{"formula": "Sc3InN4", "sg": "P4/mmm, no. 123", "xc": "SevenNet-0 (machine-learned potential)", "C44 [GPa]": 105.4, "Poisson's ratio νH in the Hill approximation": 0.273, "longitudinal wave speed cL in a polycrystal [km/s]": 7.906, "transverse elastic wave velocity in the polycrystal [km/s]": 4.418, "Debye characteristic temperature from elastic data [K]": 642.9}
{"formula": "NbP (niobium phosphide)", "sg": "I4_1md, no. 109", "xc": "GGA-PBEsol", "C44 [GPa]": 109.8, "Poisson's ratio νH in the Hill approximation": 0.264, "longitudinal wave speed cL in a polycrystal [km/s]": 7.316, "transverse elastic wave velocity in the polycrystal [km/s]": 4.142, "Debye characteristic temperature from elastic data [K]": 549.5, "lab value": "C44 = 109 GPa (tetragonal non-centrosymmetric, single crystal, 77 K, ultrasound pulse-echo)"}
{"formula": "ZrSi (zirconium monosilicide)", "sg": "Fm-3m, no. 225", "xc": "GGA-PBE", "C44 [GPa]": 22.11}
{"formula": "Hf2RuNiSi2", "sg": "R-3m, no. 166", "xc": "PET-OMat-S (machine-learned potential)", "C44 [GPa]": 63.57, "Poisson's ratio νH in the Hill approximation": 0.353, "longitudinal wave speed cL in a polycrystal [km/s]": 4.619, "transverse elastic wave velocity in the polycrystal [km/s]": 2.201, "Debye characteristic temperature from elastic data [K]": 284.4}
{"formula": "Sn4SeTe3", "sg": "P4/mmm, no. 123", "case": "lattice fixed to that of Pb4SeTe3", "xc": "GGA-PBEsol", "C44 [GPa]": 15.56, "Poisson's ratio νH in the Hill approximation": 0.209, "longitudinal wave speed cL in a polycrystal [km/s]": 3.351, "transverse elastic wave velocity in the polycrystal [km/s]": 2.032, "Debye characteristic temperature from elastic data [K]": 210.1}
{"formula": "B2 ScMg", "sg": "Pm-3m", "xc": "GGA-PBE", "C44 [GPa]": 54.35, "Poisson's ratio νH in the Hill approximation": 0.254}
{"formula": "Ba2PbSnO6", "sg": "P4/mmm", "xc": "MACE-MPA-0 (machine-learned potential)", "C44 [GPa]": 59.01, "Poisson's ratio νH in the Hill approximation": 0.258, "longitudinal wave speed cL in a polycrystal [km/s]": 5.196, "transverse elastic wave velocity in the polycrystal [km/s]": 2.966, "Debye characteristic temperature from elastic data [K]": 392.8}
{"formula": "Ba2TiTaO6", "sg": "P4/mmm, no. 123", "xc": "PET-OMat-S (machine-learned potential)", "C44 [GPa]": 94.44, "Poisson's ratio νH in the Hill approximation": 0.246, "longitudinal wave speed cL in a polycrystal [km/s]": 6.282, "transverse elastic wave velocity in the polycrystal [km/s]": 3.646, "Debye characteristic temperature from elastic data [K]": 503.4}
{"formula": "SnSi5", "sg": "I-4m2", "xc": "PET-MAD-S 1.6 (machine-learned potential)", "C44 [GPa]": 57.07, "Poisson's ratio νH in the Hill approximation": 0.253, "Vickers hardness HV from an empirical formula [GPa]": 6.891, "longitudinal wave speed cL in a polycrystal [km/s]": 6.554, "transverse elastic wave velocity in the polycrystal [km/s]": 3.769, "Debye characteristic temperature from elastic data [K]": 442.6}
{"formula": "wurtzite indium nitride", "case": "P = 3 GPa", "xc": "GGA-PBEsol", "C44 [GPa]": 41.43, "lab value": "InN (P63mc): C44 = 55 GPa (film, grazing-incidence inelastic x-ray scattering)"}
{"formula": "In2PAs", "sg": "P3m1", "xc": "LDA", "C44 [GPa]": 24.57, "Poisson's ratio νH in the Hill approximation": 0.298, "Vickers hardness HV from an empirical formula [GPa]": 4.554, "longitudinal wave speed cL in a polycrystal [km/s]": 4.432, "transverse elastic wave velocity in the polycrystal [km/s]": 2.377, "Debye characteristic temperature from elastic data [K]": 266.4}
{"formula": "B2 MgLa", "sg": "Pm-3m", "xc": "WC", "C44 [GPa]": 38.50, "Poisson's ratio νH in the Hill approximation": 0.260, "longitudinal wave speed cL in a polycrystal [km/s]": 3.813, "transverse elastic wave velocity in the polycrystal [km/s]": 2.171, "Debye characteristic temperature from elastic data [K]": 231.1}
{"formula": "Hg2PBr", "sg": "R3m, no. 160", "xc": "SevenNet-l3i5 (machine-learned potential)", "C44 [GPa]": 1.41}
{"formula": "VNbCB", "sg": "R3m, no. 160", "xc": "PET-OMAD-S (machine-learned potential)", "C44 [GPa]": 178.0, "Poisson's ratio νH in the Hill approximation": 0.251, "longitudinal wave speed cL in a polycrystal [km/s]": 8.322, "transverse elastic wave velocity in the polycrystal [km/s]": 4.798, "Debye characteristic temperature from elastic data [K]": 728.0}
{"formula": "Ti4VC5", "sg": "R-3m, no. 166", "xc": "PET-OMat-S (machine-learned potential)", "C44 [GPa]": 181.8, "Poisson's ratio νH in the Hill approximation": 0.226, "longitudinal wave speed cL in a polycrystal [km/s]": 9.762, "transverse elastic wave velocity in the polycrystal [km/s]": 5.812, "Debye characteristic temperature from elastic data [K]": 891.0}
{"formula": "Mo4MnFeB4", "sg": "P4/m, no. 83", "xc": "SevenNet-0 (machine-learned potential)", "C44 [GPa]": 106.6}